Calculated properties

HSE06 predicts that KCd2InTe4 [I-42m] has an ω_max(Γ) of the simulation cell of 172.2 cm-1. r²SCAN predicts that tetragonal Heusler Rh2CoSb (remark: without LO-TO splitting) has a highest phonon wavenumber at q = 0 (without LO–TO splitting) of 225 cm-1. optB86b-vdW gives YScAg4 [C2/m] (biaxial ε∥ = +0.5%, (010) plane) a density of states within about 0.2 eV of the Fermi energy of 0.428 states/eV per atom. r²SCAN gives SrPtP2 [P2/m] a density of states within about 0.2 eV of the Fermi energy of 0.085 states/eV per atom, a Hill-averaged shear modulus GH of 40.98 GPa, a Young's modulus (Voigt–Reuss–Hill average) of 104.8 GPa, a Poisson's ratio (Hill) of 0.279, a polycrystalline longitudinal sound velocity of 4.503 km/s and a polycrystalline transverse sound velocity of 2.494 km/s. PBEsol gives Mg3RhAg2 [P4/mmm] a basal-plane ρλ of 12.63 10⁻¹⁶ Ω m², a ρλ along the c-axis of 12.21 10⁻¹⁶ Ω m², a Poisson's ratio (Hill) of 0.294, a polycrystalline longitudinal sound velocity of 4.596 km/s, a polycrystalline transverse sound velocity of 2.482 km/s and a θD from elastic constants of 322.9 K. r²SCANh gives ordered Hg0.4Cd0.6S0.4Te0.6 [R3m] a calculated band gap of 0.2 eV. WC gives HfCu [Pmma] (in the HfPd lattice) a calculated band gap of 0.0 eV. r²SCAN predicts that post-perovskite MgGeO3 [Cmcm] (+2.25% uniaxial strain along [010], other dimensions held) has a static dielectric constant κ of 27. When unstrained MgGeO3 (Pbca) is measured, the static permittivity is 6.8 (polycrystal, microwave dielectric measurement). rVV10 gives CrPd3 [Pm-3m] (in the CrRh3 lattice) a total magnetic moment per atom of 0.6 μB per atom. LAK predicts that Lu2PdAg [P4/mmm] (+1.5% uniaxial deformation along [110]) (remark: doubtful) has a density of states within about 0.2 eV of the Fermi energy of 0.521 states/eV per atom and a mean carrier speed at the Fermi energy of 7.152 10⁵ m/s. r²SCAN gives Lu3Sb2S [P-3m1] (on the lattice of Sc3Sb2S) a room-temperature resistivity of 28 micro-ohm cm. PET-OMAD-S (machine-learned potential) gives Hg2Zn3SSe4 [R3m] an E_f of -0.5 eV/atom. GFN1-xTB (tight binding) predicts that Ga2AlP3 [P3m1] has a mean atomic volume of 22 A^3/atom. r²SCAN predicts that Ni2GeO4 [Fd-3m] (+2% biaxial strain in the (001) plane, other dimensions held) has a frequency of the lowest Γ-point optical mode (negative values denote imaginary frequencies) of 152.6 cm-1. PBEsol gives ordered NaBeP0.5As0.5 [P-6m2] a calculated band gap of 1.1 eV. GW (G0W0@HSE06) predicts that AgHg2ScSe4 [I-42m] has a calculated smallest direct gap of 1.750 eV. HSE06 predicts that CuAl2-type AgIn2 has a mean atomic volume of 23 A^3/atom. As measured, it has a volume of 22.17 Å³/atom (diffraction). rMS-RPBEl predicts that LiTaRuSi [F-43m] has an E_f of -0.5 eV/atom. TM predicts that Sc6Ir3NiPd2 [Cmmm] has an E_f of -0.8 eV/atom. r²SCAN gives HfTiN2O [I4mm] (-0.8% biaxial strain in the (110) plane) a length of lattice vector a of 3.876 angstrom, a lattice constant c of 10.32 angstrom, a crystallographic density Dx of 5.794 g/cc, an average nearest-neighbor distance of 1.918 angstrom, a shortest center-to-vertex distance in the O coordination polyhedron of 1.776 angstrom and a distance from oxygen to the furthest atom in its first coordination sphere of 1.956 angstrom. PET-MAD-S 1.6 (machine-learned potential) predicts that Ru3Al5 [Pmm2] has a mean atomic volume of 14 A^3/atom. PBEsol+DMFT predicts that Mg2Ta2Ti [I4/mmm] has a calculated band gap of 0.0 eV. MACE-MPA-0 (machine-learned potential) predicts that Ba2SrMgS4 [P2/m] has a frequency of the lowest Γ-point optical mode (negative values denote imaginary frequencies) of -59.61 cm-1. PBEsol gives CrZnAl2 [I-4m2] (in the WZnAl2 lattice) a total magnetic moment per atom of 0.0 μB per atom. TM predicts that Ir3Ga2Al [P4/mmm] (biaxial ε∥ = +1.5%, (001) plane) has a mean atomic volume of 14 A^3/atom. PET-OMAD-S (machine-learned potential) gives VW2B2 [P4/mbm] (remark: without LO-TO splitting) a highest phonon wavenumber at q = 0 (without LO–TO splitting) of 661 cm-1. PBEsol predicts that ordered Ga2BiAs0.5Sb0.5 [P3m1] has a Hill-averaged shear modulus GH of 24.95 GPa, a Young's modulus (Voigt–Reuss–Hill average) of 63.88 GPa, a stiffness matrix element C11 of 82.51 GPa, a stiffness matrix element C12 of 35.34 GPa, a stiffness matrix element C13 of 24.32 GPa and a stiffness matrix element C33 of 103.7 GPa. vdW-DF2 gives ordered Sc2Hf0.5Zr0.5Co3 [I4/mmm] (remark: doubtful: it includes the strain energy of another functional's geometry) an E_f of -0.5 eV/atom. PET-MAD-S 1.6 (machine-learned potential) predicts that Sc3ZnAlIn [I4/mmm] has an E_f of -0.5 eV/atom. r²SCAN predicts that V4GaGeC2 [P-6m2] has an E_f of -0.6 eV/atom. HSE06+D3(BJ) predicts that La2CCl2 [P-3m1] has a calculated band gap of 1.1 eV. BLYP gives YScP2 [P4/mmm] an excess enthalpy over a mechanical mixture of Fm-3m ScP and Fm-3m YP of 45.76 meV atom⁻¹.